Computed values

monoclinic K₅AuI₃Br (Cm) | DFT-r2SCAN | mean interatomic distance between iodine and its 6 nearest neighbouring atoms: 3.509 Å | mean interatomic distance between bromine and its 6 nearest neighbouring atoms: 3.367 Å
tetragonal Zr₂AgIn (P4/mmm) | OFR2 | volume: 20.3 A^3/atom
cubic aurous iodide (AuI) (F4̄3m) | B3LYP | computed VBM–CBM gap: 0.90 eV
cubic Mn₃Cu (Pm3̄m) | DFT-HSE06 (remark: doubtful: the run may have ended in a false, metastable or unconverged electronic or spin state) | magnetic moment per atom: 1.05 μ_B/atom
tetragonal Nb₈Pd (I4/mmm) | MACE-MPA-0 (machine-learned potential) | frequency of the lowest Γ-point optical mode (negative values denote imaginary frequencies): 98.87 1/cm
tetragonal Na₂Ba₂BiSb (P4̄m2) | PET-MAD-S 1.6 (machine-learned potential) | volume: 42.3 A^3/atom
tetragonal indium orthoarsenate (InAsO₄) (I4₁/a) | DFT (LDA) | Hill shear modulus: 54.79 GPa | Hill Young's modulus EH: 148.6 GPa | c11: 310.2 GPa | c12: 150.6 GPa | c13: 121.4 GPa
NbPtGe (P63mc) | SOGGA | formation energy per atom: -0.54 eV atom⁻¹
trigonal B₆As₅N (P31m) | PET-OMAD-S (machine-learned potential) | volume: 12.1 A^3/atom
orthorhombic InAl₄SbAs₄ (Imm2), biaxially strained by +1.5% in the (001) plane | DFT-PBEsol | computed smallest direct gap: 0.840 eV
CoPt3O6 (Cmmm), at 2 GPa | LDA+U (remark: not the ground state) | volume: 10.7 A^3/atom
SrNbNO2 (I4cm), -1% uniaxial strain along [110] | SevenNet-l3i5+D3(BJ) (machine-learned potential) | volume: 13.4 A^3/atom
Ba2AlNbO6 (Fm-3m) | HSEsol | computed VBM–CBM gap: 4.62 eV
trigonal Rh₃PdGa₂ (P3̄m1) | PET-OMat-S (machine-learned potential) | frequency of the lowest Γ-point optical mode (negative values denote imaginary frequencies): 96.82 1/cm
monoclinic CsRbAuF₆ (Cm) | DFT-PBEsol | volume: 18.1 A^3/atom
Mg2Sc6C (Fm-3m) | DFT-PBEsol | bulk modulus: 63 GPa
tetragonal YMoGe (P4/nmm) | DFT-r2SCAN | formation energy per atom: -0.56 eV atom⁻¹
Na2LiSb (F-43m) | optB88-vdW | electron effective mass m*: 0.27 m₀
hexagonal Zr₃Ag₂PdAl₃ (P6̄2m) | DFT-HSE06 | DOS within ~0.2 eV of EF: 0.339 states/eV per atom
ErAuCu4 (F-43m), +1.2% biaxial strain in the (001) plane | CHGNet 0.3.0 (machine-learned potential) | ΔE vs. the undeformed cell: 1.353 meV atom⁻¹ | half-trace of the in-plane stress tensor (compression negative): 1.210 GPa
orthorhombic CsAuHgTe₂ (Cmme) | DFT-r2SCAN | relative permittivity εr (electronic contribution, averaged over directions): 6.666 | zero-frequency electronic refractive index (directional average): 2.582
ZnAgCu (I4mm) | SOGGA | computed VBM–CBM gap: 0.00 eV
chalcopyrite CuAlS2 (I-42d), -1.5% biaxial strain in the (110) plane | HISS | computed VBM–CBM gap: 3.57 eV [observed: unstrained CuAlS2 (I-42d): band gap 3.49 eV (300 K, optical)]
triclinic Ru₄Al₃In₉ (P1), biaxially strained by +1.2% in the (001) plane | BEEF-vdW | computed VBM–CBM gap: 0.00 eV
rhombohedral InGa₃PSb₃ (R3m) | rev-vdW-DF2 | DOS within ~0.4 eV of EF: 0.094 states/eV per atom
Cu10InSn (C2/m) | BEEF-vdW | DOS within ~0.4 eV of EF: 0.288 states/eV per atom
trigonal VTaCSe₂ (P3m1), biaxially strained by +0.75% in the (112̄0) plane | OFR2 | computed VBM–CBM gap: 0.00 eV
Pd2Fe7 (P-31m), on the lattice of Co2Fe7 | TM | computed VBM–CBM gap: 0.00 eV
tetragonal V₄C (I4₁/amd) | LAK (remark: doubtful: it includes the strain energy of another functional's geometry) | formation energy per atom: -0.24 eV atom⁻¹
tetragonal HfTiMnCo (P4mm) | DFT-PBEsol | frequency of the lowest Γ-point optical mode (negative values denote imaginary frequencies): 106.6 1/cm
tetragonal silicon(IV) sulfide, +1.5% [110] uniaxial strain | DFT-r2SCAN | volume: 22.5 A^3/atom [observed: unstrained SiS2 (I-42d): volume 21.34 Å³/atom (diffraction)]
tetragonal TaPt (P4/mmm) | DFT-r2SCAN | DOS within ~0.2 eV of EF: 0.515 states/eV per atom | Fermi-surface average of vF: 6.606 10⁵ m/s | Hill shear modulus: 125.4 GPa | Hill Young's modulus EH: 325.4 GPa | c11: 497.4 GPa | c12: 109.4 GPa